GdPd2Al3 (P6/mmm): calculated and measured properties

Volume: calculated: DFT-PBE 17.96 Å³/atom; DFT-PBEsol 17.35 Å³/atom; DFT-HSE06 17.7 Å³/atom; SevenNet-l3i5 (machine-learned potential) 18 Å³/atom; mBEEF 17.45 Å³/atom; DFT-r2SCAN 17.63 Å³/atom | measured: 17.60 Å³/atom (diffraction)
Lattice constant c: calculated: DFT-PBEsol 4.19 Å | measured: 4.194 Å (diffraction)
Lattice constant a: calculated: DFT-PBEsol 5.357 Å | measured: 5.392 Å (diffraction)